Calculated properties

formula  symmetry  case  functional  remark  result  measured
Hf₃W₂  No. 166  on the lattice of Ta3W2  DFT (PBEsol)  -  mean density of states in a window of roughly ±0.2 eV centred on EF 0.908 states/eV per atom  -
GeHf₃C₃Sn  No. 25  -  r²SCAN+rVV10  -  lowest optical-branch frequency at the BZ center (negative for an imaginary mode) 35.81 cm⁻¹  -
Pd₇Pb  No. 139  -  AM05  -  average volume per atom 15.4 A^3/atom  -
CsAgO₂  No. 15  -  r²SCAN+D4  -  average volume per atom 24.2 A^3/atom  -
Nb₅VIn₂  No. 139  -  DFT (PBEsol)  -  average volume per atom 17.8 A^3/atom  -
BaLuCu₂Ge₂  No. 164  -  r2SCAN meta-GGA  -  mean density of states in a window of roughly ±0.2 eV centred on EF 0.394 states/eV per atom; intraband plasma frequency ωp (isotropic average) 3.202 eV; bare in-plane plasma frequency ωp,ab 3.453 eV; Drude ħω_p (c-axis component) 2.629 eV; directionally averaged resistivity–mean free path product 24.52 10⁻¹⁶ Ω m²; ρλ figure of merit for basal-plane transport 22.42 10⁻¹⁶ Ω m²  -
RbPdH3  P63/mmc  -  DFT-LDA  without LO-TO splitting  highest Γ-point phonon frequency 1472 cm⁻¹  -
MgCo₅  No. 189  -  DFT-LDA  -  mean density of states in a window of roughly ±0.2 eV centred on EF 1.090 states/eV per atom; spin polarization ratio near the Fermi energy -63.77 %; maximum spin magnetic moment on a single atom 1.434 μB  -
Zn5S3Se2  R3m  -  DFT (PBEsol)  without LO-TO splitting  highest Γ-point phonon frequency 332 cm⁻¹  -
GeSbS3  R-3  -  rVV10  without LO-TO splitting  highest Γ-point phonon frequency 355 cm⁻¹  -
VCl₃  No. 167  -  r2SCAN meta-GGA  -  mean density of states in a window of roughly ±0.4 eV centred on EF 0.330 states/eV per atom; spin polarization ratio near the Fermi energy 100 %; maximum spin magnetic moment on a single atom 1.873 μB  -
YSI  No. 59  -  PET-OMAD-S+D3(BJ) (machine-learned potential)  doubtful: it relaxed to a cell whose proportions differ from the given one's by over 8%  heat of formation -2.06 eV per atom  -
Cu₃Se₂  No. 155  -  MACE-MPA-0 (machine-learned potential)  -  average volume per atom 17.4 A^3/atom  Cu3Se2 (P-421m): volume = 17.54 Å³/atom (diffraction)
SrAg₅  No. 216  on the lattice of LaAg5  r2SCAN meta-GGA  -  dimensionless electron–phonon coupling λel-ph 0.382; electron mean free path λ (300 K) 9.794 nm  -
Pt₇Ni₂  No. 162  at 7.5 GPa  DFT-LDA  -  net magnetic moment μ 0.33 μB/atom  -
FeCuC5N6O  I4mm  +2.4% biaxial strain in the (001) plane  DFT (PBEsol)  -  average volume per atom 20.0 A^3/atom  -